SrV<sub>2</sub>PdSe<sub>8</sub> (#147)
functional: PBEsol
bulk modulus K: 42 GPa

Al<sub>3</sub>BP<sub>3</sub>Sb (#38)
functional: r²SCAN
electron effective mass: 0.37 m₀

HfRuNiSi<sub>2</sub> (#119)
functional: MACE-MPA-0 (machine-learned potential)
remark: without LO-TO splitting
highest phonon wavenumber at q = 0 (without LO–TO splitting): 476 cm⁻¹

ordered InAsS<sub>0.5</sub>Te<sub>2.5</sub> (#160)
functional: r2SCAN+rVV10
remark: without LO-TO splitting
highest phonon wavenumber at q = 0 (without LO–TO splitting): 238 cm⁻¹

Al<sub>2</sub>SiO<sub>5</sub> (#63)
functional: MACE-MPA-0+D3(BJ) (machine-learned potential)
V/N: 9.3 Å³/atom
observed: Al2SiO5 (P-1): volume = 9.14 Å³/atom (diffraction)

RhNiP (F-43m)
functional: WC
DOS near E<sub>F</sub> (about ±0.2 eV): 0.536 states/eV per atom
⟨v<sub>F</sub>⟩: 4.443 10⁵ m/s
G<sub>H</sub>: 66.79 GPa
aggregate Young's modulus Y (VRH): 182.7 GPa
C11: 320.1 GPa
C12: 184.7 GPa

MnCoGa (I4mm)
functional: HSE12s
remark: doubtful
V/N: 14.9 Å³/atom

In<sub>2</sub>Al<sub>2</sub>N<sub>3</sub>Sb (#6)
functional: r2SCAN-L
V/N: 16.7 Å³/atom

Mg<sub>2</sub>Hg<sub>4</sub>Se<sub>5</sub>S (#8), +1.5% biaxial strain parallel to (100)
functional: PBEsol
total energy per atom referenced to zero strain: 2.528 meV atom⁻¹
mean in-plane stress σ<sub>∥</sub> (positive = tensile): 0.995 GPa

InGa2N2Sb (Cm)
functional: MACE-MPA-0 (machine-learned potential)
heat of formation: -0.03 eV/atom

ordered Ga<sub>0.2</sub>Al<sub>0.8</sub>As<sub>0.6</sub>Sb<sub>0.4</sub> (#160)
functional: PET-OMat-S (machine-learned potential)
lowest Γ-point phonon frequency excluding acoustic modes (imaginary reported as negative): 37.76 cm⁻¹

SrCdO2 (P4/mmm)
functional: MS-B86bl
V/N: 15.7 Å³/atom

LiICl2 (R-3m)
functional: HSE03
remark: without LO-TO splitting
highest phonon wavenumber at q = 0 (without LO–TO splitting): 489 cm⁻¹

WSi<sub>2</sub>C<sub>3</sub> (#186)
functional: HSE12+SOC
calculated bandgap: 0.00 eV

In2Ga2PAs3 (P3m1), +1.2% uniaxial strain along [0001]
functional: HSE06
calculated smallest direct gap: 0.487 eV

BeAg2GeS4 (I-4)
functional: mBEEF
remark: doubtful
direction-averaged hole mass m<sub>h</sub> (harmonic mean): 0.867 m₀

AgCd<sub>2</sub>Ga (#160), in the AgZn<sub>2</sub>Ga lattice
functional: r²SCAN
DOS near E<sub>F</sub> (about ±0.2 eV): 0.243 states/eV per atom
⟨v<sub>F</sub>⟩: 11.01 10⁵ m/s

TiWSeTe<sub>3</sub> (#156)
functional: rVV10
bulk modulus K: 37 GPa

BaCdF4 (Cmc21), on the lattice of BaMgF4
functional: r²SCAN
mean nearest-neighbour (NN) spacing: 2.200 Å
mean distance between the cadmium site and the 6 closest atoms: 2.157 Å

Hg<sub>7</sub>S<sub>2</sub>Se<sub>3</sub>Te<sub>2</sub> (#160)
functional: Stillinger-Weber (force field)
lowest Γ-point phonon frequency excluding acoustic modes (imaginary reported as negative): 18.53 cm⁻¹

FeRh<sub>2</sub>In (#166), +2% biaxial strain parallel to (0001)
functional: LDA
remark: not the ground state
total magnetic moment per atom: 0.00 Bohr magnetons per atom

ordered Mg<sub>0.8</sub>Zn<sub>0.2</sub>Se (#87)
functional: PBEsol0
calculated bandgap: 2.64 eV

AgCdAsS4 (I-4)
functional: HSE06
calculated bandgap: 2.52 eV

B<sub>3</sub>N<sub>2</sub>P (#44)
functional: MACE-MPA-0 (machine-learned potential)
remark: without LO-TO splitting
highest phonon wavenumber at q = 0 (without LO–TO splitting): 686 cm⁻¹